Computed values

chlorargyrite (AgCl), Hg_Ag, 6.25% Hg doping by LDA (VWN) => calculated E_gap (HOMO-LUMO) 0.000 eV
MgGeN2 (space group R3m, No. 160) by GGA-PBEsol => length of lattice vector a 3.200 Å, cell length c 16.22 Å, mass per unit volume 4.329 g/cm3, mean nearest-neighbour distance 1.877 Å, shortest interatomic distance 1.760 Å [measured: MgGeN2 (Pna21): density = 4.41 g/cm³ (X-ray density, X-ray powder diffraction)]
rocksalt AgBr, V_Br⁰, 32-atom simulation cell by SCAN => calculated largest spacing between adjacent energy levels near the Fermi level 1.580 eV, calculated E_gap (HOMO-LUMO) 0.000 eV [measured: undoped AgBr (Fm-3m): band gap = 2.5 eV (powder, UV-vis diffuse reflectance)]
Cd3SSeTe (space group Imm2, No. 44), V_Cd⁰ (next to 2 S and 2 Se), 30-atom simulation cell by DFT-LDA (remark: doubtful) => cell spin magnetic moment 0.000 μB, maximum spin magnetic moment on a single atom 0.000 μB
Pb2HfTiO6 (space group Pmm2, No. 25), F_O (next to 1 Hf), 8.33% F doping by GGA-PBE (remark: doubtful) => change in average atomic volume 2.587 %
PdNiAgIn2 (space group P3m1, No. 156) by SevenNet-0 (machine-learned potential) (remark: without LO-TO splitting) => maximum zone-center phonon frequency (no LO-TO splitting) 189 1/cm
Pb4CdSTe4 (space group R3m, No. 160), (11-20) surface, t_film = 8.8 Å by SCAN => ionisation energy 4.96 eV
MgZnO2 (space group C2/m), P substituting for O (next to 3 Mg and 3 Zn), 1 in 16 by DFT-LDA => cell spin magnetic moment 1 μB, maximum spin magnetic moment on a single atom 0.460 μB
wurtzite GaAs (space group P63mc, No. 186) by GGA-PBEsol => length of lattice vector a 3.991 Å, cell length c 6.580 Å, mass per unit volume 5.292 g/cm3, mean nearest-neighbour distance 2.449 Å, avg. distance from As to its 4 NNs 2.452 Å [measured: a = 3.989, c = 6.564 Å (powder); GaAs (zincblende, F-43m): density = 5.32 g/cm³ (300 K)]
HfZr (space group P-6m2, No. 187), (11-20) surface, t_film = 7.9 Å by GGA-PBEsol (remark: doubtful) => density of states within about 0.2 eV of the Fermi energy 0.937 states/eV per atom
GaAlS3 (space group C2/m, No. 12) by PET-OMAD-S (machine-learned potential) => B0 77 GPa
vacancy-ordered double perovskite Cs2ZrI6, (1 1 1) surface, t_film = 13.3 Å by TPSS => CBM depth below vacuum 3.69 eV
B5N2P2As (space group Cm, No. 8), P_B⁰ (site 3 of 5), 40-atom supercell, referenced to the pure elements by GGA-PBE => formation energy E_f 1.90 eV
SnSiO4 (space group Cmmm, No. 65), (0 1 0) surface, t_film = 9.7 Å by GGA-PBEsol => CBM depth below vacuum 5.71 eV
NbWMo2S8 (space group Pmm2, No. 25) by GFN1-xTB (tight binding) => density of states within about 0.4 eV of the Fermi energy 0.317 states/eV per atom, Hill-averaged shear modulus GH 24.75 GPa, VRH Young's modulus 64.53 GPa, highest Γ-point phonon frequency of the simulation cell 426.1 1/cm
beta-Si3N4, O_N (site 2 of 2), site fraction 1/16 by GGA-PBEsol => energy of substitution 1.03 eV
KCl, (110) surface slab, t ≈ 8 Å, outermost K atoms replaced with Na by PBE+D3(BJ) => ionisation energy 5.85 eV
Ni3Bi4 (space group C2/m, No. 12), (0 0 1) surface, t_film = 5.4 Å by GGA-PBEsol => workfunction 3.96 eV
V2MnFe (space group P4/mmm, No. 123), (1 1 0) surface, t_film = 4.0 Å by r²SCAN (remark: doubtful) => workfunction 4.46 eV
WMoSi4 (space group Cmmm, No. 65), (1 0 0) surface, t_film = 9.1 Å by r²SCAN => density of states within about 0.2 eV of the Fermi energy 0.391 states/eV per atom
SrTiO3 (space group R3m) by rigid-ion Morse (force field) (remark: doubtful) => V/N 12.1 Å^3/atom [measured: SrTiO3 (Pm-3m): volume = 11.85 Å³/atom (diffraction)]
La3Y (space group P63/mmc, No. 194) by GGA-PBE => calculated energy band gap 0.00 eV [measured: La0.75Y0.25 (alloy, dhcp, P63/mmc): band gap = 0 eV (a metal, no gap)]
WPb2 (space group P6222, No. 180), (0001) surface, t_film = 7.6 Å by GGA-PBE (remark: doubtful: it includes the strain energy of another functional's geometry) => surface energy σ 0.49 J m-2
AgPb (space group Pm-3m, No. 221), V_Pb⁰, 32-atom simulation cell by LAK => density of states within about 0.4 eV of the Fermi energy 0.349 states/eV per atom
LiBSiO4 (space group I-4, No. 82), Sn_B, site fraction 1/5 by r2SCAN+rVV10 => cell spin magnetic moment 1 μB, maximum spin magnetic moment on a single atom 0.113 μB
α-quartz SiO2, (0001) surface, t_film = 7.3 Å by HSE06@PBE => ionisation energy 9.86 eV [measured: SiO2 (amorphous): ionisation energy = 9.4 eV]
Al4B4P5N3 (space group Imm2, No. 44) by DFT-LDA => calculated energy band gap 0.00 eV
NaSnN (space group P63mc, No. 186), (11-20) surface, t_film = 8.3 Å by r2SCAN+D3(BJ) => calculated energy band gap 0.74 eV
Pt2Mo-type VNi2 (space group Immm, No. 71), (0 0 1) surface, t_film = 3.8 Å by GGA-PBE => density of states within about 0.2 eV of the Fermi energy 1.970 states/eV per atom
CsKS3 (space group Cmc21) by SevenNet-l3i5 (machine-learned potential) => Hill-averaged shear modulus GH 5.42 GPa, VRH Young's modulus 14.02 GPa, highest Γ-point phonon frequency of the simulation cell 422.8 1/cm, polycrystalline Poisson's ratio ν (Hill average) 0.293, aggregate compressional wave velocity VP 2.601 km s⁻¹, isotropic aggregate VS 1.407 km s⁻¹
As3PNb4O16 (space group P1, No. 1) by GGA-PBEsol => V/N 13.0 Å^3/atom
KSn2AsBr2 (space group P-6m2), neutral Br vacancy, 24-atom cell by GGA-PBEsol (remark: doubtful: the moment doesn't fit the electron count, so bands are partly filled on this k-mesh) => cell spin magnetic moment 0.555 μB, maximum spin magnetic moment on a single atom 0.048 μB